We ran PBEsol on ordered Rb0.8K0.2I (I4/mmm) and found that its C13 is 3.00 GPa, its C33 is 27.72 GPa, its C44 is 2.89 GPa, its Poisson's ratio (Voigt–Reuss–Hill average) is 0.292, its longitudinal sound speed in the polycrystalline material is 2.278 km s⁻¹ and its shear sound speed (polycrystalline) is 1.234 km s⁻¹. When neutral antisite Na on the Ir sublattice in sodium iridium sulfide (NaIrS2) (R-3m) (28-atom cell, μ_i = μ_i(pure element)) is calculated with r²SCAN, the energy of formation is -0.04 eV. We ran PBEsol on Ti3Ga (Pmmn) and found that its density of states within about 0.2 eV of the Fermi energy is 0.906 states/eV per atom. When Cs2KRbIn4O4 (P1) is calculated with r2SCAN+D4, the theoretical VBM–CBM gap is 1.04 eV. We ran r2SCAN+SOC on the (110) face of Pt-Ag-Cu compound PtAgCu2 (P4/mmm) (d_slab = 3.9 Å) (remark: doubtful) and found that its E_vac − E_F is 4.99 eV. When the (001) face of zirconium titanium nitride (Zr2Ti2N3) (C2/m) (d_slab = 10.2 Å) is calculated with HSE12 (remark: doubtful: it includes the strain energy of another functional's geometry), the γ_surf is 2.11 J/m2. We ran r²SCAN on the (001) surface of TiVO4 (P21/m) (17.9 Å film) and found that its γ_surf is 0.83 J/m2. We ran PET-MAD-S 1.6+D3(BJ) (machine-learned potential) on Cd4HgS2Se3 (R3m) and found that its ΔH_f is -0.68 eV atom⁻¹. In the lab, ScNbO4 (monoclinic wolframite-type, P2/c) shows a band gap of 4.8 eV (powder, UV-vis diffuse reflectance). When ScNbO4 (scandium orthoniobate) (C2/c) is calculated with HSE06, the theoretical direct band gap is 5.136 eV. We ran WC on a Pd-on-Ta substitution in orthorhombic lanthanum orthotantalate (12.5% Pd doping) (remark: doubtful: the cells may be in different spin or electronic states, so their differences needn't come from the stated change) and found that its theoretical largest E_g near the Fermi energy is 1.529 eV and its theoretical HOMO-LUMO gap is 0.343 eV. We ran r2SCAN+SOC on the Ti-Pd-Cu compound TiPd5Cu2 (I4/mmm) (remark: doubtful: it includes the strain energy of another functional's geometry) and found that its ΔH_f is -0.40 eV atom⁻¹. When Ge2Bi2Se5 (P-3m1) is calculated with LDA, the volume per atom is 25.1 Å^3/atom. We ran r²SCAN on a neutral Ag vacancy defect (site 2 of 2) in Rh-Pd-Ag compound RhPd12Ag3 (P4/mmm) (32-atom simulation cell) and found that its spin polarization P close to the Fermi level is -27.50 % and its largest local spin magnetic moment μ_spin is 1.410 μB. We ran EAM (force field) on the Ag-Cu compound AgCu7 (P4/mmm) and found that its modulus of rigidity (Hill average) is 47.80 GPa, its Young's modulus (Voigt–Reuss–Hill average) is 128.9 GPa, its C11 is 232.8 GPa, its C12 is 80.74 GPa, its C13 is 124.8 GPa and its C33 is 156.4 GPa. We ran r²SCAN on HfTa3C4 (Cmmm) and found that its density of states within about 0.4 eV of the Fermi energy is 0.281 states/eV per atom. We ran HSE06 on neutral antisite Y on the Pt sublattice (site 2 of 5) in yttrium platinum phosphide (Y2Pt8P) (Cm) (33-atom simulation cell) and found that its density of states within about 0.4 eV of the Fermi energy is 0.383 states/eV per atom. When ordered Ga0.5Al0.5N(010) surface (Cm) (d_slab = 7.9 Å) is calculated with HSE06@PBE, the VBM depth below vacuum is 6.57 eV. When Zr6Ni2Si5Ge (P1) (middle pair) is calculated with HSE12s, the density of states within about 0.4 eV of the Fermi energy is 0.369 states/eV per atom. When La3Pd2Ni7 (C2/m) is calculated with r2SCAN+rVV10, the density of states within about 0.4 eV of the Fermi energy is 0.740 states/eV per atom. We ran PBEsol on a neutral Pd vacancy (site 3 of 5) in Sc3NbPd12 (P4/mmm) (32-atom cell) and found that its density of states within about 0.4 eV of the Fermi energy is 0.411 states/eV per atom. When ordered MgZr0.5Ti0.5(110) surface (P4mm) (d_slab = 8.4 Å) is calculated with HSE06 (remark: doubtful: it includes the strain energy of another functional's geometry), the γ_surf is 1.36 J/m2. We ran GAM on titanium manganese oxide (TiMn2O6) (P-31m) (remark: not the ground state; doubtful) and found that its effective mass of electrons is 0.74 m0. We ran PBEsol on the Sr-Pd-In compound SrPd2In (R-3m) and found that its density of states within about 0.4 eV of the Fermi energy is 0.475 states/eV per atom. As measured, Ca3V2O8 (R3c) has an optical gap of 3.55 eV (powder, UV-vis diffuse reflectance onset). We ran HSE06 on Ca3V2O8 (tricalcium divanadate) (C2/m) and found that its theoretical VBM–CBM gap is 5.06 eV. When a neutral Ni vacancy defect in ordered Hf0.5Zr0.5Ni2 (F-43m) (24-atom cell, μ_i = μ_i(pure element)) is calculated with PET-OMat-S (machine-learned potential), the energy of formation is 2.31 eV. When In substituting for Ta in wolframite-type ScTaO4 (P2/c) (1 in 8) is calculated with r²SCAN, the total magnetic moment per cell is 2 μB and the largest local spin magnetic moment μ_spin is 0.749 μB. We ran PBEsol on the Nb-Rh-In compound NbRh3In2 (P4/mmm) and found that its density of states within about 0.4 eV of the Fermi energy is 0.548 states/eV per atom, its modulus of rigidity (Hill average) is 76.29 GPa, its Young's modulus (Voigt–Reuss–Hill average) is 202.3 GPa, its C11 is 287.9 GPa, its C12 is 126.3 GPa and its C13 is 163.9 GPa. We ran r2SCAN+rVV10 on the (100) face of tantalum aluminum oxide (Ta2AlO6) (P4_2/mnm) (d_slab = 4.6 Å) and found that its theoretical VBM–CBM gap is 0.00 eV. We ran r²SCAN on a neutral P vacancy defect (site 1 of 2) in ordered AlP0.4Sb0.6 (R3m) (70-atom simulation cell) and found that its average outward movement of the atoms coordinating the defect site is -0.423 Å and its maximum host-atom displacement is 1.711 Å. We ran HISS+SOC on a 2D sheet of WReS3Se (Cm) (1-layer-thick film) and found that its density of states within about 0.2 eV of the Fermi energy is 0.382 states/eV per atom. When Sc8C3N (R-3m) is calculated with r²SCAN, the unit cell dimension a is 6.606 Å and the unit-cell edge length c is 16.37 Å. We ran r2SCAN+D3(BJ)-ATM on the (100) face of Pd-Cu-Al compound Pd6CuAl2 (Fmmm) (d_slab = 8.0 Å) and found that its density of states within about 0.2 eV of the Fermi energy is 0.311 states/eV per atom.